1. MgGeN2 in #166, uniaxial strain ∥ [0001]: -1.6%: PBE ΔE vs. the undeformed cell 3.337 meV per atom, applied uniaxial stress (σ > 0 for tension) -6.658 GPa
2. CuAu-type In0.5Ga0.5P: PBEsol average volume per atom 23 A^3/atom
3. damiaoite (In2Pt): PBEsol (remark: without LO-TO splitting) highest Γ-point phonon frequency 139 cm⁻¹
4. Al2YLaO6 in #121, ε_biax = -1.2% in the (001) plane: MACE-MPA-0 (machine-learned potential) average volume per atom 11 A^3/atom
5. ZrSn4S8Se2 in P3m1: rev-vdW-DF2 heat of formation -0.7 eV atom⁻¹
6. In2Ba2O5 in #46, uniaxial strain ∥ [100]: -1%: HSE06@PBE computed minimum direct energy gap 2.326 eV; vs observed: In2Ba2O5 (Ima2): optical gap = 2.94 eV (at an unstated temperature, by diffuse reflectance spectroscopy, on a polycrystal)
7. Ru2LaLiO6 in #123, pressure: 20 GPa: PBE volume change -8.681 %
8. Ba2PbSnO6 in P4/mmm: PBEsol ρ_calc 7.723 g/cm³, mean nearest-neighbour distance 2.255 Å, lattice parameter a 4.213 Å, unit-cell parameter c 8.437 Å, average Pb-site bond length (6 nearest neighbors) 2.131 Å
9. NbKO3 in #38, shear strain of +3% between the [001] and [010] directions: GW (G0W0 from PBE) computed minimum direct energy gap 4.303 eV
10. Ni3PtGe4 in #6: PBEsol average DOS within approximately ±0.2 eV of the Fermi level 0.316 states/eV per atom
11. GaNi3Li2 in #166: PBE computed band gap E_g 0.0 eV
12. NaIO2Br2 in #63: PBEsol hole effective mass (harmonic mean over directions) 1.895 mₑ
13. LuSc4N5 in I4/m: PET-OMat-S (machine-learned potential) C44 154.1 GPa, Poisson's ratio (Voigt–Reuss–Hill average) 0.189, longitudinal sound velocity v_l (polycrystalline) 8.064 km/s, polycrystalline transverse sound velocity 4.995 km/s, Debye temperature Θ_D from the average sound velocity 717.7 K
14. TiCr2S4 in #12, uniaxial strain ∥ [001]: +1%: SevenNet-0 (machine-learned potential) average volume per atom 17 A^3/atom
15. CaBaOSe in #123, pressure: 1.5 GPa: PBE (remark: doubtful) hole effective mass (harmonic mean over directions) 1.080 mₑ
16. VTa2C3 in #71, ε_biax = -1.2% in the (100) plane: PBEsol maximum distance from C to its first-shell neighbors 2.210 Å, out-of-plane strain ε_⊥ for the (100) orientation 0.765 %
17. Ge2SbGaTe5 in #156, ε_biax = -1.6% in the (0001) plane: rev-vdW-DF2 out-of-plane strain ε_⊥ for the (0001) orientation 1.739 %
18. Ni3PdSi4 in #26: SevenNet-l3i5 (machine-learned potential) average volume per atom 13 A^3/atom
19. rhombohedral KO3I in R3m: PBE hole effective mass (harmonic mean over directions) 0.664 mₑ
20. LiCsH2O2 in #6: PBEsol heat of formation -1.4 eV atom⁻¹
21. Cr5TaN6 in #187, ε_biax = +3% in the (0001) plane: PBE average DOS within approximately ±0.4 eV of the Fermi level 0.770 states/eV per atom, ΔE vs. the undeformed cell 31.80 meV per atom, average of the two in-plane principal stresses (tension taken as positive) 18.79 GPa
22. NiPtFe2 in #10, uniaxial strain ∥ [010]: +1.5%: LDA net spin moment 1.6 μ_B/atom
23. NiPd in #164: r2SCAN (remark: doubtful: it includes the strain energy of another functional's geometry) heat of formation 0.1 eV atom⁻¹
24. Ga4TeSe2S in #156: PBE+D3(BJ) (remark: without LO-TO splitting) highest Γ-point phonon frequency 317 cm⁻¹
25. Si2CGe in P3m1: GFN1-xTB (tight binding) average DOS within approximately ±0.4 eV of the Fermi level 0.192 states/eV per atom
26. GeTiO4 in #149, ε_biax = +0.5% in the (0001) plane: HSEsol computed minimum direct energy gap 5.777 eV
27. NbCuO3 in #167: r2SCAN computed band gap E_g 0.4 eV; vs observed: NbCuO3 (C2/m): band gap = 1.89 eV (powder, diffuse reflectance)
28. TaV5C4Si2 in P-3m1: LDA average volume per atom 11 A^3/atom
29. TiSiO4 in P2, -1.5% biaxial strain in the (100) plane: PBEsol average volume per atom 15 A^3/atom
30. MgCdSTe in #160, ε_biax = +3% in the (10-10) plane: HSE06@PBE computed band gap E_g 1.1 eV
31. HgMgSeTe in R3m, +4.5% shear strain between [11-20] and [0001]: PBEsol lowest q = 0 optical phonon frequency ν_opt (minus sign if imaginary) 28.89 cm⁻¹
32. AuPF4 in #65: optB88-vdW (remark: doubtful: it relaxed to a cell whose proportions differ from the given one's by over 8%) average volume per atom 16 A^3/atom